We ran PET-OMAD-S (machine-learned potential) on rocksalt lanthanum nitride (space group Fm-3m, No. 225) and found that its bulk modulus B is 173 GPa. When LaN (Fm-3m) is measured, the bulk modulus is 135 GPa (rocksalt (B1), powder, 300 K, high-pressure XRD).
When Ni4Cd3Si3 (nickel cadmium silicide) (space group Pm, No. 6) (ε_biax = +2.4% in the (100) plane) is calculated with SevenNet-l3i5 (machine-learned potential), the mean atomic volume is 15 A^3/atom.
When a nanosheet of SnPtSe4 (tin platinum selenide) is calculated with HSEsol, the calculated band gap is 1.5 eV.
We ran PBE+D3(BJ) on VReS4 (vanadium rhenium sulfide) (space group P-6m2, No. 187) (at the lattice parameters of WReS4) and found that its average nearest-neighbour interatomic distance is 2.369 Å and its mean distance between the vanadium site and the 6 closest atoms is 2.342 Å.
When ScAlN2 (scandium aluminum nitride) (space group C2/m, No. 12) is calculated with PBEsol, the average electron effective mass is 0.34 m_e.
We ran PBE on NaLiNi2O4 (sodium lithium nickel oxide) (space group C2/m, No. 12) (ε_biax = -1% in the (001) plane) and found that its calculated band gap is 0.0 eV.
We ran r²SCAN on Al4P3As (space group Cm) (-3.6% uniaxial strain along [010], other dimensions held) (remark: doubtful) and found that its average electron effective mass is 0.32 m_e.
We ran PET-MAD-S 1.6 (machine-learned potential) on CsCl-type lithium auride and found that its mean atomic volume is 15 A^3/atom.
When Mg2CdHg3O6 (space group P3m1) is calculated with PBE, the enthalpy of formation is -1.1 eV per atom.
When B2 AgCd is calculated with r²SCAN, the lattice constant a is 3.348 Å, the calculated density is 9.751 g cm⁻³ and the average nearest-neighbour interatomic distance is 2.899 Å. Experiment gives it a = 3.34 Å (CsCl type (B2)).
When Zr2CN (space group P3m1, No. 156) is calculated with RPBE (remark: doubtful: it includes the strain energy of another functional's geometry), the total energy with respect to the P-3m1-ordered phase is -17.22 meV/atom.
We ran PBEsol on KInS2 (potassium indium sulfide) (space group R-3m, No. 166) (ε_biax = -0.75% in the (0001) plane) and found that its lowest q = 0 optical phonon frequency ν_opt (minus sign if imaginary) is 97.93 cm⁻¹, its average high-frequency dielectric constant is 5.606, its n_avg (long-wavelength limit, mean over directions) is 2.368 and its optical birefringence (extraordinary minus ordinary) is -0.343.